## tetragonal ordered Cd₀.₈Hg₀.₂Te in I-4, No. 82
r²SCAN results
calculated band gap E_g: 0.93 eV
experimental value: Cd0.8Hg0.2Te (alloy, F-43m): band gap = 1.05 eV (300 K, optical transmission)

## ordered W₀.₅Mo₀.₅Se₂, two-dimensional structure, in-plane strain: +1%, biaxial
GFN1-xTB (tight binding) results
calculated band gap E_g: 1.52 eV

## hexagonal MoNbSe₄ in P-6m2, No. 187, biaxial ε_∥ = +1.5%, (0001) plane
r2SCAN+rVV10 results
calculated band gap E_g: 0.00 eV

## rocksalt lithium bromide
GW (G₀W₀@PBE) results
calculated band gap E_g: 7.43 eV
experimental value: band gap = 7.6 eV (NaCl structure)

## 3R-molybdenum diselenide in R3m, No. 160, biaxial ε_∥ = +2%, (0001) plane
HSE06@PBE results
calculated band gap E_g: 1.10 eV
experimental value: MoSe2 (R3m): optical gap = 1.54 eV (nanostructure, 1 layer, photoluminescence)

## Cu2InScO4 in P-31m
HSE results
calculated band gap E_g: 2.48 eV

## tetragonal perovskite potassium niobium oxide
r²SCAN results
calculated band gap E_g: 2.00 eV

## rhombohedral GaInPAs in R3m, No. 160, ε_biax = +1.5% in the (0001) plane, all other strains zero
PBE0@PBE results
remark: doubtful: a single step from semilocal orbitals may not be sound here
calculated band gap E_g: 0.66 eV